Relaxed structures from a DFT study of Re on C's site in Si2CN4 (Aea2)

They can include metastable forms and reference structures, such as a clean host or a free molecule. Learned potentials proposed many of the starting structures, and made any amorphous part.

A periodic cell (C23N96ReSi48, charge -3), relaxed in r2SCAN with forces of up to 0.13 eV/Å left:
168
Lattice="0 -13.9259 0 0 0 -14.5487 10.9346 -6.963 -7.2743" pbc="T T T"
N 10.197 -16.862 -21.088
Si 7.621 -18.079 -19.398
Si 10.367 -16.703 -19.389
Si 8.761 -9.78 -19.428
N 8.414 -8.147 -19.183
C 8.184 -6.965 -19.181
N 7.928 -5.788 -19.106
N 10.641 -15.088 -18.96
C 10.912 -13.913 -18.983
N 8.853 -17.133 -18.652
N 7.514 -10.715 -18.664
N 10.255 -10.163 -18.662
Si 8.702 -16.778 -16.977
Si 7.668 -11.114 -16.997
Si 4.954 -9.752 -16.984
Si 10.41 -9.787 -16.99
Si 5.93 -4.112 -16.975
C 8.185 -13.951 -16.766
N 8.05 -12.752 -16.789
N 5.49 -8.151 -16.789
C 5.509 -6.945 -16.77
N 8.329 -15.146 -16.688
N 10.734 -8.153 -16.715
N 5.548 -5.741 -16.697
N 3.434 -10.008 -16.253
N 7.474 -17.734 -16.237
N 10.219 -17.146 -16.232
N 6.16 -10.758 -16.24
N 8.897 -10.17 -16.235
N 4.757 -3.12 -16.239
C 2.447 -13.881 -15.936
Si 7.613 -18.097 -14.563
Si 10.371 -16.779 -14.558
Si 4.896 -16.731 -14.562
Si 6.006 -11.144 -14.563
Si 0.518 -10.88 -14.558
Si 8.735 -9.812 -14.56
Si 3.326 -9.695 -14.568
Si 2.214 -4.125 -14.578
C 2.98 -6.883 -14.369
N 2.716 -5.717 -14.408
N 0.186 -1.451 -14.358
N 10.711 -15.132 -14.313
C 5.51 -13.956 -14.303
Re 1.167 -13.908 -14.312
C 10.925 -13.945 -14.336
N 5.734 -12.773 -14.304
N 8.367 -8.184 -14.293
N 3.303 -8.038 -14.274
C 8.179 -6.994 -14.333
N 7.993 -5.804 -14.315
N 5.372 -15.148 -14.235
N 0.099 -12.462 -14.248
N 6.108 -17.741 -13.814
N 8.854 -17.151 -13.817
N 7.525 -10.773 -13.803
N 1.999 -10.421 -13.802
N 4.8 -10.197 -13.801
N 10.248 -10.167 -13.807
N 0.663 -4.03 -13.803
N 3.398 -3.156 -13.816
C 2.442 -13.889 -12.646
Si 2.214 -11.118 -12.213
Si 3.199 -2.627 -12.167
Si 8.683 -16.782 -12.144
N 2.657 -12.686 -12.095
Si 7.665 -11.126 -12.123
Si 4.929 -9.799 -12.134
Si 10.406 -9.793 -12.132
Si 0.569 -4.18 -12.104
Si 5.914 -4.13 -12.133
N 2.825 -14.981 -11.981
N 8.276 -15.151 -11.938
C 8.164 -13.951 -11.912
N 5.389 -8.176 -11.873
N 10.775 -8.163 -11.894
C 5.45 -6.97 -11.899
N 5.521 -5.763 -11.862
N 8.06 -12.75 -11.831
N 0.236 -5.775 -11.637
N 7.463 -17.744 -11.391
N 10.205 -17.107 -11.396
N 6.152 -10.763 -11.375
N 0.68 -10.7 -11.409
N 8.886 -10.15 -11.386
N 3.412 -10.103 -11.386
N 2.06 -3.732 -11.381
N 4.74 -3.114 -11.396
Si 0.535 -11.101 -9.754
Si 7.619 -18.099 -9.709
Si 4.91 -16.702 -9.728
Si 10.34 -16.713 -9.722
Si 5.976 -11.094 -9.7
Si 3.249 -9.759 -9.727
Si 8.747 -9.811 -9.7
Si 2.217 -4.102 -9.724
N 10.451 -15.037 -9.52
C 0.011 -13.929 -9.505
C 10.877 -13.909 -9.528
N 0.195 -12.739 -9.483
C 8.197 -6.99 -9.469
C 2.757 -6.924 -9.467
N 7.919 -5.817 -9.46
N 5.321 -15.098 -9.401
C 5.454 -13.902 -9.444
N 5.62 -12.71 -9.39
N 8.455 -8.168 -9.435
N 2.904 -8.121 -9.433
N 2.615 -5.726 -9.431
N 6.114 -17.698 -8.958
N 8.846 -17.154 -8.959
N 2.018 -10.696 -8.953
N 7.487 -10.722 -8.952
N 10.214 -10.285 -8.958
N 4.759 -10.12 -8.952
N 0.697 -3.777 -8.95
N 3.413 -3.138 -8.946
Si 8.668 -16.717 -7.298
Si 2.182 -11.071 -7.282
Si 7.659 -11.089 -7.281
Si 10.462 -9.909 -7.283
Si 4.908 -9.76 -7.276
Si 0.552 -4.15 -7.277
Si 5.963 -4.114 -7.277
Si 3.257 -2.786 -7.276
N 8.088 -15.125 -7.157
C 2.723 -13.893 -7.054
C 8.063 -13.922 -7.112
N 2.877 -15.087 -7.009
N 2.568 -12.698 -7.04
N 8.024 -12.719 -7.015
N 5.278 -8.132 -7.011
C 5.427 -6.936 -7.045
N 0.204 -5.793 -7.03
N 5.573 -5.741 -7.019
N 7.487 -17.722 -6.527
N 0.672 -10.741 -6.509
N 6.143 -10.713 -6.536
N 8.903 -10.162 -6.543
N 3.397 -10.112 -6.513
N 2.051 -3.76 -6.519
N 4.76 -3.143 -6.512
Si 5.991 -11.065 -4.858
Si 4.909 -16.686 -4.831
Si 0.535 -11.104 -4.819
Si 3.235 -9.768 -4.819
Si 2.241 -4.08 -4.826
N 5.404 -15.082 -4.644
C 5.49 -13.882 -4.63
N 0.135 -12.733 -4.58
N 5.616 -12.684 -4.588
N 2.852 -8.122 -4.581
C 2.769 -6.915 -4.614
N 2.692 -5.709 -4.6
C -0.001 -0.004 -4.614
N 6.11 -17.694 -4.104
N 2.043 -10.754 -4.069
N 4.78 -10.095 -4.116
N 0.69 -3.797 -4.121
N 3.388 -3.037 -4.079
Si 0.576 -4.156 -2.44
Si 3.213 -2.57 -2.362
Si 2.224 -11.14 -2.333
N 0.354 -5.817 -2.219
N 2.944 -14.932 -2.03
N 2.617 -12.635 -1.846
N 0.695 -10.543 -1.693
N 2.038 -3.711 -1.689

A periodic cell (C23N96ReSi48, charge -2, atomic moments summing to 0.8 μB), relaxed in r2SCAN:
168
Lattice="0 -13.9259 0 0 0 -14.5487 10.9346 -6.963 -7.2743" pbc="T T T"
N 10.218 -16.968 -21.066
Si 7.642 -18.071 -19.391
Si 10.386 -16.74 -19.374
Si 8.757 -9.78 -19.403
N 8.385 -8.153 -19.156
C 8.202 -6.962 -19.174
N 8.004 -5.774 -19.124
N 10.734 -15.128 -19.009
C 10.929 -13.941 -19.001
N 10.262 -10.16 -18.654
N 8.864 -17.117 -18.637
N 7.52 -10.73 -18.65
Si 8.715 -16.759 -16.962
Si 7.673 -11.108 -16.978
Si 4.938 -9.783 -16.964
Si 10.416 -9.789 -16.979
Si 5.962 -4.132 -16.965
N 8.352 -15.128 -16.694
C 8.2 -13.933 -16.741
N 8.055 -12.736 -16.73
N 5.369 -8.165 -16.718
N 10.773 -8.163 -16.714
C 5.49 -6.965 -16.741
N 5.626 -5.769 -16.707
N 7.488 -17.713 -16.216
N 10.231 -17.124 -16.217
N 6.163 -10.757 -16.221
N 3.428 -10.104 -16.227
N 8.898 -10.149 -16.225
N 4.758 -3.172 -16.221
C 2.433 -13.936 -16.076
Si 3.298 -9.76 -14.551
Si 8.735 -9.79 -14.55
Si 2.217 -4.167 -14.563
Si 7.635 -18.076 -14.542
Si 10.383 -16.759 -14.543
Si 4.9 -16.747 -14.55
Si 6.007 -11.134 -14.545
Si 0.523 -10.967 -14.543
C 2.906 -6.936 -14.355
N 2.759 -5.745 -14.383
N 5.352 -15.145 -14.26
N 10.751 -15.124 -14.291
Re 1.262 -13.972 -14.307
C 5.496 -13.952 -14.303
C 10.924 -13.931 -14.313
N 5.686 -12.761 -14.282
N 0.147 -12.582 -14.261
N 8.36 -8.163 -14.289
N 3.096 -8.117 -14.27
C 8.193 -6.969 -14.315
N 8.028 -5.776 -14.283
N 0.27 -1.489 -14.297
N 6.121 -17.731 -13.797
N 8.863 -17.112 -13.797
N 7.522 -10.753 -13.794
N 2.018 -10.576 -13.785
N 4.793 -10.181 -13.788
N 10.247 -10.143 -13.796
N 0.663 -4.058 -13.794
N 3.392 -3.169 -13.807
C 2.425 -13.923 -12.488
Si 2.206 -11.15 -12.154
Si 8.704 -16.751 -12.122
Si 7.663 -11.101 -12.113
Si 4.918 -9.792 -12.118
Si 10.4 -9.778 -12.12
Si 0.554 -4.206 -12.089
Si 5.942 -4.127 -12.116
Si 3.201 -2.696 -12.144
N 2.627 -12.736 -11.966
N 8.337 -15.118 -11.876
N 2.813 -15.043 -11.936
C 8.188 -13.923 -11.886
N 5.317 -8.16 -11.864
N 10.766 -8.153 -11.859
C 5.446 -6.96 -11.881
C 10.926 -6.958 -11.876
N 8.047 -12.726 -11.838
N 5.583 -5.762 -11.837
N 0.184 -5.792 -11.632
N 7.476 -17.706 -11.373
N 10.219 -17.105 -11.375
N 0.676 -10.751 -11.376
N 6.151 -10.741 -11.362
N 3.407 -10.132 -11.37
N 8.882 -10.131 -11.37
N 2.056 -3.781 -11.37
N 4.741 -3.133 -11.384
Si 7.638 -18.069 -9.696
Si 4.91 -16.714 -9.712
Si 10.371 -16.732 -9.7
Si 0.53 -11.115 -9.709
Si 5.981 -11.095 -9.688
Si 3.248 -9.779 -9.706
Si 8.736 -9.784 -9.685
Si 2.212 -4.129 -9.702
N 10.641 -15.089 -9.459
C 10.895 -13.914 -9.492
C 8.203 -6.963 -9.455
N 7.995 -5.776 -9.454
C 0.009 -0.006 -9.466
N 5.314 -15.104 -9.4
C 5.457 -13.909 -9.443
N 0.158 -12.738 -9.412
N 5.629 -12.717 -9.4
N 8.399 -8.152 -9.409
N 2.884 -8.147 -9.421
C 2.742 -6.95 -9.448
N 2.604 -5.752 -9.408
N 6.125 -17.697 -8.95
N 8.858 -17.111 -8.943
N 2.027 -10.727 -8.934
N 7.494 -10.722 -8.941
N 10.223 -10.218 -8.945
N 4.762 -10.128 -8.938
N 0.693 -3.789 -8.939
N 3.413 -3.158 -8.935
Si 8.695 -16.72 -7.272
Si 2.187 -11.091 -7.261
Si 7.66 -11.08 -7.269
Si 10.465 -9.929 -7.262
Si 4.913 -9.765 -7.263
Si 0.539 -4.146 -7.264
Si 5.974 -4.12 -7.27
Si 3.255 -2.803 -7.263
N 8.224 -15.108 -7.055
C 8.127 -13.908 -7.061
N 2.869 -15.107 -6.996
C 2.718 -13.911 -7.029
N 2.564 -12.716 -7
N 8.021 -12.708 -7.009
N 5.273 -8.134 -7.007
C 5.435 -6.94 -7.035
N 0.162 -5.775 -7.003
N 5.595 -5.747 -7.003
N 7.493 -17.708 -6.518
N 0.674 -10.74 -6.502
N 6.152 -10.709 -6.516
N 3.405 -10.128 -6.503
N 8.909 -10.146 -6.527
N 2.048 -3.781 -6.51
N 4.764 -3.158 -6.505
Si 4.911 -16.715 -4.822
Si 0.532 -11.102 -4.819
Si 5.998 -11.085 -4.843
Si 3.244 -9.785 -4.814
Si 2.219 -4.111 -4.822
N 5.359 -15.104 -4.601
C 5.484 -13.907 -4.616
N 0.132 -12.726 -4.575
N 5.641 -12.712 -4.595
N 2.879 -8.144 -4.567
C 2.742 -6.944 -4.594
N 2.608 -5.744 -4.569
N 6.126 -17.709 -4.095
N 2.041 -10.762 -4.063
N 4.779 -10.125 -4.096
N 0.682 -3.783 -4.107
N 3.394 -3.103 -4.068
Si 2.209 -11.17 -2.356
Si 0.548 -4.145 -2.433
Si 3.225 -2.669 -2.365
N 0.203 -5.774 -2.196
N 2.949 -15.018 -2.04
N 2.582 -12.718 -1.986
N 0.686 -10.641 -1.674
N 2.031 -3.764 -1.675

A periodic cell (C11N48ReSi24, atomic moments summing to 0.7 μB), relaxed in r2SCAN with forces of up to 0.18 eV/Å left:
84
Lattice="10.9346 0 0 5.4673 -6.963 -7.2743 5.4673 6.963 -7.2743" pbc="T T T"
C 16.398 -0.002 -14.284
N 19.261 -1.234 -11.926
C 13.647 0.006 -11.862
C 19.16 -0.034 -11.901
N 13.729 -1.198 -11.829
N 13.568 1.213 -11.83
N 19.047 1.166 -11.818
Si 13.112 -4.241 -9.655
Si 7.698 -4.062 -9.683
Si 10.44 -2.771 -9.687
Si 15.826 -2.783 -9.697
Si 17.001 2.761 -9.678
Si 11.475 2.883 -9.688
Si 8.74 4.202 -9.687
Si 14.284 4.179 -9.66
N 10.813 -1.136 -9.466
C 10.979 0.059 -9.459
N 15.91 -1.117 -9.439
C 16.375 -0.005 -9.441
N 16.827 1.11 -9.385
N 11.148 1.252 -9.39
N 17.161 -3.56 -8.952
N 11.626 -3.756 -8.915
N 14.379 -3.319 -8.92
N 8.927 -3.114 -8.931
N 7.541 3.231 -8.922
N 12.97 3.324 -8.926
N 15.73 3.614 -8.899
N 10.251 3.838 -8.934
N 5.636 -5.691 -7.425
Si 11.456 -4.154 -7.252
Si 6.031 -4.036 -7.313
Si 14.189 -2.89 -7.264
Si 7.721 2.825 -7.26
Si 13.087 2.758 -7.288
Si 8.76 -2.789 -7.249
N 13.392 1.101 -7.225
Si 15.842 3.933 -7.206
Si 10.412 4.156 -7.245
C 13.589 -0.084 -7.144
N 11.003 -5.762 -7.004
N 13.773 -1.27 -7.026
C 8.289 0.024 -7.027
N 8.212 1.225 -7.049
N 8.375 -1.176 -6.943
N 10.858 5.758 -6.949
N 5.098 5.583 -6.746
N 12.984 -3.855 -6.499
N 7.535 -3.764 -6.505
N 10.266 -3.162 -6.495
N 15.712 -3.184 -6.502
N 6.195 3.063 -6.492
N 11.591 3.124 -6.508
N 14.345 3.565 -6.466
N 8.887 3.837 -6.5
Si 13.16 -4.185 -4.821
Si 7.697 -4.127 -4.825
Si 4.938 -2.821 -4.834
Si 10.442 -2.816 -4.824
Si 6.008 2.782 -4.801
Si 11.457 2.822 -4.815
Si 8.704 4.15 -4.818
Si 14.212 4.101 -4.844
N 5.335 -1.209 -4.561
N 10.905 -1.204 -4.593
C 5.442 -0.009 -4.571
C 10.986 -0.001 -4.57
N 5.532 1.19 -4.528
N 11.073 1.201 -4.465
N 6.17 -3.779 -4.095
N 11.634 -3.827 -4.079
N 3.422 -3.172 -4.082
N 8.905 -3.119 -4.073
N 7.531 3.116 -4.063
N 12.98 3.174 -4.086
N 4.799 3.792 -4.079
N 10.242 3.82 -4.097
N 2.925 -1.12 -2.186
C 2.753 0.076 -2.18
N 7.759 1.035 -2.172
N 2.566 1.266 -2.116
N 8.965 -1.073 -2.02
C 8.543 0.155 -1.756
Re 10.404 -0.206 -0.77

A periodic cell (C11N48ReSi24, charge +2, atomic moments summing to 0.9 μB), relaxed in r2SCAN with forces of up to 0.31 eV/Å left:
84
Lattice="10.9346 0 0 5.4673 -6.963 -7.2743 5.4673 6.963 -7.2743" pbc="T T T"
C 16.339 0.052 -14.301
N 19.359 -1.202 -12.064
C 19.153 -0.019 -11.957
N 13.766 -1.183 -11.838
C 13.691 0.019 -11.811
N 18.951 1.164 -11.823
N 13.618 1.224 -11.716
Si 7.717 -4.109 -9.724
Si 13.092 -4.055 -9.684
Si 15.88 -2.807 -9.709
Si 10.398 -2.74 -9.705
Si 16.982 2.773 -9.689
Si 11.454 2.893 -9.672
Si 8.698 4.16 -9.684
Si 14.263 4.174 -9.648
N 10.702 -1.091 -9.518
N 16.155 -1.17 -9.428
C 16.323 0.02 -9.411
C 10.916 0.094 -9.449
N 16.461 1.22 -9.323
N 11.123 1.279 -9.325
N 17.147 -3.722 -8.969
N 11.626 -3.667 -8.916
N 14.4 -3.276 -8.924
N 8.909 -3.159 -8.931
N 7.55 3.106 -8.926
N 12.978 3.327 -8.916
N 10.243 3.904 -8.949
N 15.813 3.852 -8.906
N 16.526 -5.913 -7.672
Si 6.019 -4.191 -7.333
Si 11.434 -4.094 -7.253
Si 14.213 -2.885 -7.251
Si 7.757 2.704 -7.259
Si 13.075 2.756 -7.28
Si 10.381 4.202 -7.252
Si 8.701 -2.859 -7.247
N 13.352 1.098 -7.173
Si 15.897 3.809 -7.169
N 11.013 -5.716 -7.084
C 13.651 -0.07 -7.109
N 13.949 -1.237 -7.008
C 8.243 -0.079 -7.006
N 8.295 1.126 -7.032
N 8.195 -1.283 -6.914
N 10.734 5.819 -6.925
N 5.413 5.476 -6.709
N 7.519 -3.928 -6.515
N 12.962 -3.805 -6.505
N 15.705 -3.365 -6.502
N 10.23 -3.125 -6.48
N 6.202 2.891 -6.487
N 11.597 3.201 -6.527
N 14.371 3.578 -6.497
N 8.864 3.798 -6.519
Si 14.224 4.112 -4.863
Si 7.689 -4.158 -4.797
Si 13.13 -4.171 -4.829
Si 4.934 -2.882 -4.849
Si 10.42 -2.776 -4.81
Si 6.009 2.713 -4.769
Si 11.457 2.858 -4.85
Si 8.715 4.168 -4.847
N 5.323 -1.244 -4.713
C 5.483 -0.062 -4.568
C 10.97 0.025 -4.562
N 11.093 1.22 -4.577
N 10.846 -1.176 -4.428
N 5.652 1.119 -4.359
N 6.165 -3.797 -4.078
N 11.612 -3.798 -4.078
N 3.413 -3.183 -4.084
N 8.874 -3.076 -4.055
N 7.526 3.16 -4.082
N 12.975 3.214 -4.106
N 4.795 3.753 -4.092
N 10.237 3.815 -4.104
N 2.656 1.207 -2.253
C 2.685 0.006 -2.231
N 7.824 1.162 -2.175
N 2.624 -1.213 -2.127
C 8.306 0.095 -2.084
N 8.945 -0.993 -1.906
Re 10.73 -0.577 -0.902

A periodic cell (C11N48ReSi24, charge +2, atomic moments summing to 0.9 μB), relaxed in r2SCAN with forces of up to 0.13 eV/Å left:
84
Lattice="10.9346 0 0 5.4673 -6.963 -7.2743 5.4673 6.963 -7.2743" pbc="T T T"
C 16.346 0.064 -14.297
N 13.538 -1.016 -12.546
N 19.403 -1.1 -12.08
C 13.589 0.147 -12.058
C 19.203 0.087 -11.977
N 19.028 1.276 -11.833
N 13.58 1.287 -11.728
N 15.627 -2.998 -11.415
Si 7.661 -4.083 -9.785
Si 16.91 2.769 -9.751
Si 13.127 -4.117 -9.709
Si 10.388 -2.806 -9.728
Si 15.858 -2.818 -9.698
Si 11.394 2.845 -9.685
Si 8.657 4.188 -9.648
Si 14.162 4.179 -9.636
N 10.689 -1.158 -9.512
C 16.484 -0.063 -9.46
C 10.828 0.041 -9.483
N 16.638 1.125 -9.544
N 10.963 1.239 -9.411
N 16.342 -1.255 -9.321
N 17.081 -3.876 -8.977
N 11.618 -3.739 -8.954
N 14.354 -3.17 -8.957
N 12.916 3.184 -8.951
N 10.201 3.894 -8.969
N 8.887 -3.231 -8.949
N 7.458 3.177 -8.947
N 15.652 3.628 -8.947
Si 6.075 -4.181 -7.281
Si 11.453 -4.081 -7.272
Si 8.739 -2.812 -7.282
Si 14.223 -2.848 -7.278
Si 7.672 2.712 -7.295
Si 13.023 2.747 -7.286
Si 15.816 3.777 -7.268
Si 10.349 4.215 -7.289
N 6.315 -5.939 -7.205
Re 6.898 6.349 -7.15
N 8.269 -1.214 -7.088
C 8.287 -0.015 -7.107
N 8.324 1.191 -7.074
N 11.04 -5.706 -7.015
N 14.021 -1.2 -6.969
C 13.643 -0.054 -7.035
N 13.269 1.095 -7.047
N 5.481 5.403 -7.034
N 10.673 5.837 -6.967
N 8.787 3.841 -6.594
N 7.531 -3.745 -6.467
N 12.965 -3.742 -6.522
N 15.699 -3.375 -6.505
N 10.248 -3.097 -6.516
N 6.117 2.852 -6.52
N 11.534 3.22 -6.546
N 14.301 3.632 -6.523
Si 4.914 -2.821 -4.861
Si 11.375 2.935 -4.865
Si 8.641 4.23 -4.928
Si 14.177 4.194 -4.903
Si 13.117 -4.077 -4.843
Si 7.668 -4 -4.783
Si 10.397 -2.703 -4.841
N 5.38 -1.206 -4.766
Si 5.971 2.741 -4.8
N 10.806 -1.079 -4.594
C 5.54 -0.028 -4.573
C 10.895 0.126 -4.582
N 10.996 1.329 -4.495
N 5.71 1.144 -4.323
N 6.119 -3.78 -4.084
N 11.591 -3.725 -4.114
N 3.362 -3.024 -4.073
N 8.872 -3.035 -4.064
N 7.464 3.302 -4.1
N 12.887 3.348 -4.125
N 4.734 3.759 -4.129
N 2.669 1.185 -2.56
C 2.701 0.059 -2.197
N 8.045 1.213 -2.239
C 8.233 0.026 -2.139
N 8.433 -1.159 -1.983
N 2.663 -1.105 -1.691

A periodic cell (C11N48ReSi24, charge +1), relaxed in r2SCAN with forces of up to 0.18 eV/Å left:
84
Lattice="10.9346 0 0 5.4673 -6.963 -7.2743 5.4673 6.963 -7.2743" pbc="T T T"
C 16.405 0.039 -14.302
N 13.576 -1.006 -12.575
C 13.64 0.15 -12.081
N 19.335 -1.119 -11.97
C 19.195 0.082 -11.939
N 19.068 1.283 -11.859
N 13.643 1.289 -11.732
N 15.657 -2.999 -11.398
Si 16.93 2.74 -9.758
Si 7.644 -4.254 -9.75
Si 13.152 -4.11 -9.71
Si 10.376 -2.857 -9.705
Si 15.887 -2.841 -9.675
Si 11.42 2.809 -9.681
Si 14.178 4.165 -9.665
N 16.638 1.092 -9.615
Si 8.671 4.191 -9.613
C 16.502 -0.092 -9.473
C 10.854 -0.011 -9.458
N 10.67 -1.205 -9.449
N 11.036 1.184 -9.419
N 16.38 -1.279 -9.286
N 11.637 -3.774 -8.951
N 8.89 -3.338 -8.951
N 7.488 3.103 -8.956
N 15.644 3.571 -8.975
N 10.222 3.831 -8.96
N 17.065 -3.911 -8.942
N 14.364 -3.156 -8.944
N 12.937 3.189 -8.949
N 16.386 5.553 -7.454
Si 11.495 -4.104 -7.265
Si 8.763 -2.845 -7.307
Si 14.249 -2.812 -7.266
Si 7.666 2.734 -7.281
Si 13.081 2.802 -7.274
Si 15.836 3.916 -7.323
Si 10.377 4.188 -7.293
Si 6.076 -4.184 -7.236
N 8.374 -1.215 -7.203
Re 6.911 6.434 -7.235
C 8.24 -0.03 -7.099
N 11.176 -5.743 -6.978
N 14.041 -1.157 -6.986
C 13.699 0 -7.019
N 13.365 1.161 -7.002
N 10.673 5.824 -7.008
N 6.253 -5.891 -6.898
N 8.113 1.16 -6.947
N 8.85 3.777 -6.57
N 7.543 -3.701 -6.458
N 12.991 -3.705 -6.511
N 15.717 -3.315 -6.483
N 10.265 -3.144 -6.522
N 6.135 3.043 -6.513
N 11.587 3.241 -6.53
N 14.334 3.741 -6.525
Si 10.421 -2.724 -4.853
Si 11.397 2.921 -4.856
Si 8.675 4.238 -4.931
Si 14.169 4.184 -4.861
Si 13.154 -4.062 -4.836
Si 7.689 -4.013 -4.792
Si 4.935 -2.801 -4.83
Si 5.986 2.807 -4.815
N 5.413 -1.19 -4.691
N 10.833 -1.096 -4.634
C 5.561 0.001 -4.583
C 10.892 0.112 -4.622
N 10.944 1.318 -4.554
N 5.739 1.186 -4.426
N 6.141 -3.792 -4.077
N 11.618 -3.733 -4.115
N 8.891 -3.037 -4.085
N 7.482 3.336 -4.092
N 12.912 3.265 -4.1
N 4.744 3.778 -4.115
N 3.386 -3.019 -4.049
N 2.528 1.034 -2.509
N 8.098 1.217 -2.277
C 8.267 0.026 -2.178
N 8.445 -1.164 -2.031
C 2.309 0.016 -1.82
N 2.659 -1.232 -1.59

A periodic cell (C11N48ReSi24, charge +2, atomic moments summing to 0.8 μB), relaxed in r2SCAN with forces of up to 0.19 eV/Å left:
84
Lattice="10.9346 0 0 5.4673 -6.963 -7.2743 5.4673 6.963 -7.2743" pbc="T T T"
C 16.158 0.16 -14.323
N 13.456 -1.033 -12.331
N 19.456 -1.093 -12.03
C 19.209 0.087 -11.964
C 13.543 0.157 -11.918
N 18.98 1.269 -11.857
N 13.587 1.312 -11.658
N 15.617 -2.994 -11.395
Si 7.658 -4.117 -9.789
Si 16.907 2.736 -9.756
Si 13.134 -4.13 -9.68
Si 15.889 -2.854 -9.665
Si 10.385 -2.809 -9.723
Si 11.393 2.855 -9.659
Si 8.634 4.152 -9.682
N 16.591 1.091 -9.601
Si 14.187 4.181 -9.62
N 10.681 -1.152 -9.526
C 16.501 -0.102 -9.471
C 10.822 0.047 -9.467
N 10.956 1.246 -9.367
N 16.424 -1.297 -9.298
N 17.078 -3.962 -8.975
N 14.359 -3.154 -8.957
N 10.18 3.919 -8.959
N 11.621 -3.731 -8.945
N 8.882 -3.249 -8.947
N 7.471 3.103 -8.95
N 12.918 3.209 -8.936
N 15.672 3.613 -8.936
Si 6.167 -4.383 -7.274
Si 11.477 -4.033 -7.264
Si 8.738 -2.805 -7.281
Si 14.275 -2.839 -7.272
Si 7.652 2.684 -7.278
Si 13.035 2.81 -7.268
Si 15.87 3.794 -7.263
Si 10.268 4.31 -7.295
N 6.755 -6.064 -7.169
N 8.352 -1.172 -7.127
C 8.37 0.023 -7.072
N 5.831 5.299 -7.079
N 10.123 6.024 -7.061
Re 7.34 6.104 -7.091
N 11.15 -5.705 -6.982
N 14.062 -1.157 -6.998
C 13.672 -0.008 -7.015
N 13.28 1.146 -6.989
N 8.417 1.233 -6.965
N 8.671 3.954 -6.585
N 12.98 -3.695 -6.522
N 15.735 -3.485 -6.527
N 10.251 -3.095 -6.506
N 6.092 2.762 -6.508
N 11.533 3.4 -6.546
N 14.333 3.712 -6.531
N 7.539 -3.701 -6.443
Si 13.119 -4.074 -4.856
Si 4.94 -2.886 -4.896
Si 11.377 2.991 -4.878
Si 8.605 4.224 -4.851
Si 14.201 4.204 -4.888
Si 7.683 -3.986 -4.769
Si 10.407 -2.681 -4.83
N 5.387 -1.255 -4.844
Si 5.959 2.668 -4.782
C 10.902 0.157 -4.653
N 10.817 -1.05 -4.615
C 5.532 -0.088 -4.592
N 10.998 1.362 -4.632
N 5.685 1.078 -4.288
N 6.135 -3.787 -4.056
N 11.604 -3.708 -4.107
N 3.387 -3.065 -4.093
N 7.463 3.22 -4.086
N 12.891 3.364 -4.127
N 4.747 3.728 -4.121
N 8.886 -3.012 -4.049
N 2.651 1.156 -2.626
C 2.613 0.019 -2.304
N 8.047 1.209 -2.15
C 8.264 0.026 -2.08
N 8.492 -1.156 -1.942
N 2.544 -1.16 -1.838
